Simulation summary

Calculations on the zinc rhodium fluoride ZnRhF6 in R-3, #148 (ε_biax = +1.6% in the (0001) plane) with DFT (PBEsol) yield a lowest optical phonon at the zone centre (negative if imaginary) of 119.9 cm⁻¹.
Calculations on ordered Ta0.5Nb1.5Se in P4mm, #99 (ε_biax = +1.5% in the (001) plane) with HSE06+D3(BJ) yield a lowest optical phonon at the zone centre (negative if imaginary) of 62.87 cm⁻¹.
With HSE06 hybrid DFT, we obtain for YZnNiGe2 in F222 a density of states within about 0.4 eV of the Fermi level of 0.182 states/eV per atom.
Calculations on YLa2Al2 intermetallic in Cmmm, #65 with r2SCAN+SOC (remark: doubtful: it includes the strain energy of another functional's geometry) yield an energy of formation of -0.27 eV per atom.
Calculations on AgCuZn2 in Pmmn with PET-OMat-S (machine-learned potential) yield an elastic Debye temperature of 202.7 K.
With HSE06 hybrid DFT, we obtain for Al5P2AsN2 in I-4m2 (at 1.5 GPa) a calculated band gap of 1.82 eV.
Calculations on CoAl2 intermetallic in Fm-3m, #225 with vdW-DF-C09 yield a density of states within about 0.2 eV of the Fermi level of 0.627 states/eV per atom, a mean Fermi velocity of 5.656 10⁵ m/s, a shear modulus (Hill average) of 51.23 GPa, a Young's modulus (Hill average) of 134.8 GPa, an elastic constant C11 of 201.6 GPa and an elastic constant C12 of 82.11 GPa.
Calculations on Sc6Sn2SiTe3 in C2/m (at 0.5 GPa) with revTPSS yield a density of states within about 0.4 eV of the Fermi level of 0.319 states/eV per atom.
Calculations on CuAgAl2S2Se2 in P1, #1 with DFT (PBEsol) yield a calculated band gap of 1.25 eV.
Calculations on the radium strontium bromide RaSrBr4 in R-3m, #166 with r2SCAN meta-GGA yield a volume of 37.5 Å³ per atom.
With r2SCAN+D3(BJ), we obtain for tetragonal scheelite BiVO4 in I41/a, #88 (under uniaxial strain of +2% in the [001] direction, other dimensions fixed) (remark: without LO-TO splitting) a top optical phonon of 823 cm⁻¹. Experimentally, unstrained BiVO4 (monoclinic scheelite (clinobisvanite), C2/c) has a highest zone-centre phonon of 826 cm⁻¹ (powder, Raman spectroscopy).
With r2SCAN meta-GGA, we obtain for Cl in R-3m, #166 a calculated band gap of 2.37 eV.
Calculations on MgRh5 intermetallic in P-62m, #189 (ε_biax = +1% in the (0001) plane) with MACE-MPA-0 (machine-learned potential) (remark: without LO-TO splitting) yield a top optical phonon of 275 cm⁻¹.
Calculations on ordered In0.25Ga0.5Al0.25Sb in Amm2, #38 with HSE06 hybrid DFT yield a calculated band gap of 0.74 eV.
Calculations on ordered Na0.5Li1.5SnO3 in P1, #1 with MS0 yield a hole mass (harmonic mean over directions) of 2.322 m_e.
With r2SCAN meta-GGA, we obtain for BaSr2BPO3 in P63mc a mean electronic relative permittivity of 4.471, a long-wavelength refractive index (mean over directions) of 2.115 and a birefringence (extraordinary less ordinary index) of -0.085.